{"compound": "CdCl₂", "space_group": "P4̄m2", "method": "LDA", "enthalpy of formation [eV per atom]": -1.2, "expt.": "CdCl2 (CdCl2 type, R-3m): formation enthalpy -93.6 kcal/mol, or -1.35 eV/atom (298 K)"}
{"compound": "BiMgSbSe₄", "space_group": "C2/m", "method": "r²SCAN", "remark": "doubtful: it includes the strain energy of another functional's geometry", "enthalpy of formation [eV per atom]": -0.7}
{"compound": "GaBaGeH", "space_group": "P3m1", "system": "(112̄0) in-plane biaxial strain of +3%", "method": "PBE+D3", "lowest zone-center optical phonon frequency (negative if imaginary) [cm⁻¹]": 84.32}
{"compound": "SnPbSe₂Te", "space_group": "R3m", "method": "HSE", "calculated band gap E_g [eV]": 0.0}
{"compound": "In₂Te₅", "space_group": "I4/m", "method": "PET-OMat-S (machine-learned potential)", "average volume per atom [Å³ per atom]": 37, "expt.": "In2Te5 (C2/c): volume 35.19 Å³/atom (diffraction)"}
{"compound": "Al₇Te₁₀", "space_group": "R32", "system": "(101̄0) in-plane biaxial strain of -1%", "method": "GGA-PBEsol", "calculated smallest direct gap [eV]": 1.429}
{"compound": "HgCs₂S₂O₆", "space_group": "R3̄m", "method": "MACE-MPA-0+D3(BJ) (machine-learned potential)", "enthalpy of formation [eV per atom]": -1.6}
{"compound": "ScBAs₂", "space_group": "P3m1", "method": "GGA-PBEsol", "density of states at the Fermi level [states/eV per atom]": 0.651, "mean magnitude of the group velocity on the Fermi surface [10⁵ m/s]": 2.566}